DFT results

rock-salt InN (Fm-3m) by PBE+D3(BJ) → volume 13 Å³/atom; vs experiment: InN (P63mc): volume = 15.39 Å³/atom (diffraction)
LiSbTe₂ (#164), uniaxial strain ε = -3% along [0001] by PBE+D3(BJ) → calculated smallest direct gap 0.628 eV
PtCoAl (#156) by PET-OMat-S (machine-learned potential) → lowest optical phonon at the zone centre (negative if imaginary) 86.73 cm⁻¹
Sc₂InYN₄ (#65) by rVV10 → calculated band gap 0.8 eV
RuCo₂NiSi₈ (#160), at p = 7.5 GPa by PBEsol → calculated band gap 0.0 eV
Ba₂TiZrO₆ (#123) by GLLB-SC → calculated band gap 3.9 eV; vs experiment: Ba2TiZrO6 (alloy, Pm-3m): band gap = 3.3 eV (diffuse reflectance)
rhombohedral BN by LDA → volume 9 Å³/atom; vs experiment: BN (F-43m): volume = 5.91 Å³/atom (diffraction)
B₂NP (#160), uniaxial strain ε = +0.8% along [0001] by GFN1-xTB (tight binding) → volume 9 Å³/atom
Zr₃PtS₈ (#166), biaxially strained by -3% in the (112̄0) plane by PBE → lattice constant a 7.277 Å, lattice constant c 16.71 Å, density 4.606 g/cm³, mean distance to the nearest neighbour 2.488 Å, shortest distance from Zr to its first shell of neighbours 2.541 Å, longest distance from Zr to its first shell of neighbours 2.584 Å
Al₄N₃F₃ (#5), biaxially strained by -2% in the (001) plane by HSE06@PBE → calculated band gap 4.4 eV
Cr₂WMoN₄ (#25), biaxially strained by +1.5% in the (001) plane by r2SCAN → density of states within about 0.2 eV of the Fermi level 0.416 states/eV per atom, spin polarisation near the Fermi level 69.32 %, largest spin moment on one atom 2.365 μB
Mg₂SnSiN₄ (#82) by PET-OMat-S+D3(BJ) (machine-learned potential) (remark: without LO-TO splitting) → highest zone-center phonon frequency 768 cm-1